Crystal & Space group & Case & Method & Remark & Result & lab value \\
\hline
CuBe3AlO5(10-14) slab & R3m & - & GGA-PBEsol & - & surface energy σ 1.62 J/m² & - \\
TiTa8N & P4/nmm & - & r²SCAN & - & bulk modulus B_0 207 GPa & - \\
Zn4B6O13 & I-43m & - & HSE06 with spin-orbit coupling where it matters, over all directions & - & CBM effective mass 0.67 mₑ & - \\
AuHf2(PO4)3(1 1 -1) slab & C2 & - & r²SCAN & - & surface energy σ 0.75 J/m² & - \\
AgIrO2 & R-3m & - & r²SCAN & - & density ρ 10.37 g/cm³; E_hull (compound itself excluded from the hull) 220 meV atom⁻¹; cohesive energy (E_coh) 4.41 eV/atom & - \\
BaTaN2 & P4/nmm & - & r²SCAN & - & density ρ 8.34 g/cm³; E_hull (compound itself excluded from the hull) 151 meV atom⁻¹; cohesive energy (E_coh) 6.07 eV/atom; D(E_F) 0.45 per eV per atom & - \\
Ta4Pt5Ge5 & I-4 & (211) surface & r²SCAN & may be polar & surface energy σ 1.87 J/m² & - \\
TcAl2 & I4/mmm & - & r²SCAN & - & cell volume per atom 14.3 Å3/atom & - \\
Ag2CuPSe4 & I-4 & - & HSE & - & calculated minimum direct band gap 1.41 eV; calculated band gap with SOC 1.34 eV; density ρ 5.49 g/cm³; E_hull (compound itself excluded from the hull) 9 meV atom⁻¹ & - \\
Co4Ge3As & Pmn21 & - & r²SCAN & - & magnetic moment per atom 0.00 μB/atom & - \\
HfTiW2C4 & P-3m1 & - & r²SCAN & - & density ρ 12.51 g/cm³; E_hull (compound itself excluded from the hull) 30 meV atom⁻¹; cohesive energy (E_coh) 7.77 eV/atom; D(E_F) 0.05 per eV per atom & - \\
MgMo6Se8(0 1 0) slab & P-1 & - & r²SCAN & - & surface energy σ 0.29 J/m² & - \\
Sc5As3Se2 & P-3m1 & - & r²SCAN & - & bulk modulus B_0 89 GPa & - \\
AlGeSe3 & R-3 & - & HSE06+D3 & - & cell volume per atom 21.9 Å3/atom & - \\
Ni3Ga2Ge & P6/mmm & - & r²SCAN & - & density ρ 7.75 g/cm³; E_hull (compound itself excluded from the hull) 40 meV atom⁻¹; cohesive energy (E_coh) 4.24 eV/atom; D(E_F) 0.53 per eV per atom & - \\
SrCa2MoO6 & P-1 & - & r²SCANh & - & heat of formation -2.88 eV/atom & - \\
KBe6I13 & R-3 & - & r²SCAN+rVV10 & - & calculated E_gap 3.17 eV & - \\
strontia & P63/mmc & - & HSE & - & cell volume per atom 16.9 Å3/atom & SrO (Fm-3m): volume 17.18 Å³/atom (diffraction) \\
LiCuGa2S4 & I-42m & - & r²SCAN & - & magnetic moment per atom 0.00 μB/atom & - \\
zinc metavanadate & Cmce & - & DD-RSH-CAM with spin-orbit coupling & - & calculated DD-RSH-CAM minimum direct gap minus fundamental gap 0.00 eV & - \\
Ag23Hg(AsO4)7(SO4) & P1 & no spin & HSE & - & density ρ 6.45 g/cm³ & - \\
Y4Zr3N8 & P4132 & - & HSE & - & heat of formation -1.74 eV/atom & - \\
Li3Mg2Be2Al3S10 & P21 & - & r²SCAN & - & magnetic moment per atom 0.00 μB/atom & - \\
In2GaAlAs4 & I-4 & Si-on-Ga substitution (SiGa) & the study of a defect (r²SCAN, against HSE06's band edges) & - & ΔH_f of the defect at E_F = E_VBM + E_g/2 in its most favorable growth limit 0.11 eV & - \\
Hf7Sn2N6 & P-6m2 & - & r²SCAN & - & magnetic moment per atom 0.00 μB/atom & - \\
LiSr2Zn2GaN4 & P21/m & - & r²SCAN & - & cell volume per atom 13.2 Å3/atom & - \\
Mo3Sb5Te2 & I4/mmm & - & HSE & - & calculated E_gap 1.13 eV & - \\
MgAl3B3O10 & P-1 & - & r²SCAN & - & cell volume per atom 7.9 Å3/atom & - \\
CsSe3S3 & P-1 & - & r²SCAN+rVV10 & - & heat of formation -0.33 eV/atom & - \\
SrNiO2 & C2/c & - & r²SCAN & - & elastic shear modulus 38 GPa; Young's modulus E 97 GPa & - \\
YCu2Al5 & Immm & - & r²SCAN & - & bulk modulus B_0 102 GPa & - \\
W7S30 & P1 & - & DD-r²SCANH with spin-orbit coupling & - & DD-r2SCANH minimum direct gap minus fundamental gap 0.12 eV & - \\